1. hexagonal boron nitride, -2.4% (0001) biaxial strain: DFT-HSE06 calculated smallest direct gap 6.179 eV [observed: BN (hexagonal layered, P63/mmc): smallest direct gap 6.36 eV (film, 300 K, photocurrent excitation spectroscopy)]
2. SnS2 (stannic sulfide) [Pbca, #61]: SCAN+rVV10 calculated smallest direct gap 0.572 eV [observed: SnS2 (CdI2 type, P-3m1): smallest direct gap 2.88 eV (single crystal, forbidden direct transitions, optical absorption)]
3. Al7P2As3Sb2 [R3m, #160]: TASK calculated smallest direct gap 1.898 eV
4. ordered Rb0.5K0.5Sr0.75Ca0.25Bi [Fmm2, #42], using the Rb2K2Sr3CaSb4 cell parameters: DFT-HSE06 calculated smallest direct gap 1.407 eV
5. Cs2SrPb2Se2S2 [C2/m]: DD-PBE0 calculated smallest direct gap 2.421 eV
6. Mg2Sc2MoWO8 [C2/m], -0.75% uniaxial strain along [010]: DFT-HSE06 (remark: not the ground state) calculated smallest direct gap 1.980 eV, maximum local spin moment 1.718 μB, strain energy per atom 0.452 meV per atom, longitudinal stress in uniaxial tension (+) or compression (−) -1.674 GPa
7. Na2CdSnTe4 [I-4, #82], using the Na2ZnSnTe4 cell parameters: DFT-HSE06 calculated smallest direct gap 2.024 eV
8. Ga3Al3TeSe2S3 [P31m], +2% biaxial strain in the (0001) plane: DSH+SOC calculated smallest direct gap 2.310 eV
9. γ-trigermanium tetranitride, P = 10 GPa: DFT-HSE06 calculated smallest direct gap 3.654 eV
10. ordered Mg0.5Zn0.25Cd0.25S [I-4, #82]: SCAN+rVV10 calculated smallest direct gap 2.988 eV
11. ordered InAs0.2Sb0.8 [I-4m2, #119], using the Ga5AsSb4 cell parameters: DFT-HSE06 calculated smallest direct gap 1.102 eV
12. ordered ZnS0.5Te0.5 [P3m1, #156], [11-20] axis strained by +3%, remaining dimensions unchanged: DFT-PBEsol calculated smallest direct gap 0.282 eV
13. AuCl (aurous chloride) [Cmme, #67]: WC calculated smallest direct gap 1.489 eV
14. CdI2-type silicon(IV) sulfide, +3% (0001) biaxial strain: rVV10 calculated smallest direct gap 1.786 eV
15. CsKAs2O4 [C2], on the lattice of CsKSb2O4: DFT-PBEsol calculated smallest direct gap 2.505 eV
16. BaC2N2Se2 [C2/c, #15]: evGW0@r2SCAN calculated smallest direct gap 6.242 eV